HSE06 hybrid DFT gives BaAuGe [P-6m2] a calculated band gap of 0.00 eV.
Measurements on Ag0.5Ga0.5Ge0.5Se2 (alloy, I-42d) find a band gap of 1.85 eV (optical absorption). evGW0@r2SCAN predicts that AgGaGeSe4 [I-4] has a calculated Eg^dir of 2.442 eV.
HSE06 hybrid DFT gives Cs2AuAs [Cmcm] a calculated Eg^dir of 1.547 eV.
SevenNet-0 (machine-learned potential) gives Zr4RuRh [P4/mmm] a G_Hill of 12.25 GPa, an E_Hill of 35.52 GPa, a second-order elastic constant C11 of 150.3 GPa, a second-order elastic constant C12 of 125.9 GPa, a second-order elastic constant C13 of 99.42 GPa and a second-order elastic constant C33 of 126.5 GPa.
MS2 gives BaInGa3 [I-4m2] (biaxially strained by +3% in the (001) plane) a V/N of 24.6 Å³ per atom.
DFT (PBEsol) gives Sc2MgO4 [R3m] an ε(0) of 20.5.
r2SCAN meta-GGA gives InGa2N2As [Imm2] (+1.5% (001) biaxial strain, out-of-plane dimension fixed) a DOS within ~0.2 eV of EF of 0.104 states/eV per atom, an energy relative to the unstrained structure of 5.921 meV per atom and a half-trace of the in-plane stress tensor (compression negative) of 3.825 GPa.
DFT (PBEsol) predicts that Li3VO4 [P-43m] has a formation energy from the elements of -2.41 eV per atom.
DFT (PBEsol) predicts that GdInAl3 [I4mm] (remark: not the ground state; without LO-TO splitting) has a highest-frequency Γ mode without LO–TO splitting of 350 cm^-1.
AM05 gives TaAs [Immm] a DOS within ~0.2 eV of EF of 0.504 states/eV per atom and an avg. Fermi velocity vF of 5.007 10⁵ m/s.
HSE06 hybrid DFT gives AgBiO2 [C2/m] a calculated band gap of 2.70 eV.
DFT (PBEsol) predicts that ordered La2Si1.5Ge0.5O7 [Pm] (fixed Y4Si3GeO14 cell) has a calculated band gap of 4.56 eV.
r2SCAN meta-GGA gives Y3As2Bi [P-3m1] (+1.6% biaxial strain in the (0001) plane, other dimensions held) a DOS within ~0.2 eV of EF of 0.144 states/eV per atom, an energy relative to the unstrained structure of 6.980 meV per atom and a half-trace of the in-plane stress tensor (compression negative) of 2.515 GPa.
MACE-MPA-0 (machine-learned potential) gives HfTaIn4 [P4/mmm] (biaxially strained by -1% in the (001) plane) an energy relative to the unstrained structure of 2.246 meV per atom and a half-trace of the in-plane stress tensor (compression negative) of -1.644 GPa.
r2SCAN meta-GGA gives Ag4Ge2TeS5 [Cm] a mass density of 5.036 g/cm3, a mean distance to the closest neighbouring atom of 2.349 Å, a length of lattice vector a of 7.153 Å, a unit-cell parameter b of 11.91 Å, a unit cell dimension c of 6.700 Å and a conventional unit-cell parameter β of 93.01 °.
r2SCAN meta-GGA gives TiSiO4 [P2/c] a Debye characteristic temperature from elastic data of 910.1 K.
PET-OMat-S (machine-learned potential) gives ScHf4Ti [Amm2] (biaxially strained by -1.2% in the (100) plane) an energy relative to the unstrained structure of 4.173 meV per atom and a half-trace of the in-plane stress tensor (compression negative) of -2.610 GPa.
mBJ predicts that ordered Cd0.75Zn0.25Te0.75S0.25 [Pmm2] has a calculated Eg^dir of 1.571 eV.
HSE06+D3 gives AuC2N3 [Cmcm] (+2.4% (001) biaxial strain, out-of-plane dimension fixed) a calculated Eg^dir of 3.934 eV, an energy relative to the unstrained structure of 0.299 meV per atom and a half-trace of the in-plane stress tensor (compression negative) of 0.421 GPa.
TPSSh gives K2BaTa2O7 [I4/mmm] (at 16 GPa) a calculated band gap of 3.09 eV.
DFT (PBEsol) gives Ag2HgSiS4 [Pmn21] (remark: doubtful) a ⟨ε∞⟩ of 7.997 and a static refractive index n(0) averaged over directions of 2.828.
When PtSi (Pnma) is measured, the volume is 14.79 Å³/atom (diffraction). DFT (PBEsol) predicts that orthorhombic PtSi [Pnma] has a V/N of 14.9 Å³ per atom.
r2SCAN+rVV10 predicts that K2MoBr6 [R-3] has a formation energy from the elements of -1.49 eV per atom.
rev-vdW-DF2 predicts that VTaCSe2 [P3m1] has a DOS within ~0.2 eV of EF of 0.228 states/eV per atom.
DFT (PBEsol) gives BaHBrCl [Pm] (+1% biaxial strain in the (001) plane, other dimensions held) an ε(0) of 9.3.
HISS predicts that alpha-Ta2C [P-3m1] (+3.6% shear strain between [11-20] and [1-100]) has a DOS within ~0.2 eV of EF of 0.188 states/eV per atom, an energy relative to the unstrained structure of 9.049 meV per atom and a shearing stress of 6.380 GPa.
DFT (PBEsol) gives NbVAl2 [I4/mmm] a formation energy from the elements of -0.24 eV per atom.
PET-OMat-S (machine-learned potential) predicts that Au3Sn6BiSb2 [C2/m] has a lowest ω_opt(Γ) (< 0 if imaginary) of 46.32 cm^-1.
PET-OMat-S+D3(BJ) (machine-learned potential) gives SrCd5Se6 [C2/m] a formation energy from the elements of -0.75 eV per atom.
OFR2 predicts that cubic Pt3Al (biaxially strained by -2.4% in the (001) plane) has a DOS within ~0.2 eV of EF of 0.650 states/eV per atom, an avg. Fermi velocity vF of 3.954 10⁵ m/s and a half-trace of the in-plane stress tensor (compression negative) of -10.01 GPa.
HSE06 hybrid DFT gives Bi2Si2O7 [C2/m] (P = 12 GPa) a calculated band gap of 4.10 eV.
AK13 gives Sr2SnS3 [C2/c] (remark: doubtful) a harmonic mean of the directional hole effective masses of 0.728 m_e.